Computed values

At the r2SCAN level, ZnCd5SSe5 [#146] shows a volume of 27.2 Å³/atom. At the PBEsol level, FePTe [#14] shows an energy of formation of -0.48 eV/atom. At the mTASK level, ScBaSe2F [#123] shows a hole mass (harmonic mean over directions) of 0.453 m_e. At the r2SCAN level, ScCu4In [F-43m] (+1.6% uniaxial strain along [001]) shows a volume of 14.5 Å³/atom. According to r2SCAN, Al5NiRu4 [#123] has an energy of formation of -0.73 eV/atom. According to HSE06, TaRb2Cl6 [#225] (remark: doubtful: it includes the strain energy of another functional's geometry) has an energy of formation of -1.72 eV/atom. When TaRb2Cl6 (phase not stated) is measured, the formation enthalpy is -1669 kJ/mol, or -1.922 eV/atom (single crystal, 298 K). At the HSE06 level, Zn2AgCuRb2Se4 [#12] shows a volume of 27.8 Å³/atom. According to HSE06, InCd2NaSe2S2 [#42] has a volume of 27.9 Å³/atom. At the MACE-MPA-0 (machine-learned potential) level, CdMgEu10 [#139] shows a shear modulus (Hill average) of 12.06 GPa, a Young's modulus (Hill average) of 28.50 GPa, an elastic constant C11 of 31.20 GPa, an elastic constant C12 of 5.44 GPa, an elastic constant C13 of 11.32 GPa and an elastic constant C33 of 17.82 GPa. At the HSE06+D3 level, CdSiS3 [#148] (lattice fixed to that of ZnSiS3) shows a calculated smallest direct gap of 2.475 eV. At the MACE-MPA-0 (machine-learned potential) level, Ag2GeCdCl6 [R3] (remark: without LO-TO splitting) shows a top optical phonon of 244 cm-1. At the r2SCAN level, AuRbCs3I2Cl [#6] shows a mean electron mass of 0.67 m_e. According to HSEsol, Mo4Ti3Ta [#25] has a calculated band gap of 0.00 eV. According to PBEsol+DMFT, AlTi2HfC4 [#47] (lattice fixed to that of HfZr2AlC4) has a largest lasting moment of a d shell in the paramagnet of 0.041 μB, a largest instantaneous moment of a d shell of 1.461 μB and a mass enhancement of the quasiparticles of 1.022. According to mTASK, GaAl2As2P [Cm] has a hole mass (harmonic mean over directions) of 0.305 m_e. According to r2SCAN, Hf3SeS [#63] has an energy of formation of -1.17 eV/atom. According to PBEsol, RhTi2 [#227] has an energy of formation of -0.04 eV/atom. According to PBEsol, HfCu4Zn [F-43m] has a Drude plasma energy (mean over directions) of 2.135 eV, a resistivity times mean free path, ρλ (mean over directions) of 45.10 10⁻¹⁶ Ω m², a Poisson's ratio (Hill average) of 0.301, a longitudinal speed of sound in a polycrystal of 4.923 km/s, a transverse speed of sound in a polycrystal of 2.628 km/s and an elastic Debye temperature of 369.9 K. According to PET-OMat-S (machine-learned potential), Ca4TeSI2 [P2/m] has an energy of formation of -1.49 eV/atom. According to r2SCAN, RhKS2 [#164] has a mean electron mass of 0.46 m_e. At the HSE06 level, Lu2Ba3Se6 [#139] shows a mean electron mass of 0.83 m_e. At the PBEsol level, tiemannite (mercuric selenide) shows a volume of 29.0 Å³/atom. In the lab, it shows a volume of 28.15 Å³/atom (diffraction). According to PBEsol, Sn2Ir2Cd [#164] has a lowest optical phonon at the zone centre (negative if imaginary) of 73.71 cm⁻¹. At the PBEsol level, AgYS2 [#164] (lattice fixed to that of YAgSe2) shows a lowest optical phonon at the zone centre (negative if imaginary) of -51.56 cm⁻¹, a mean electronic relative permittivity of 8.293, a long-wavelength refractive index (mean over directions) of 2.880 and a birefringence (extraordinary less ordinary index) of -0.035.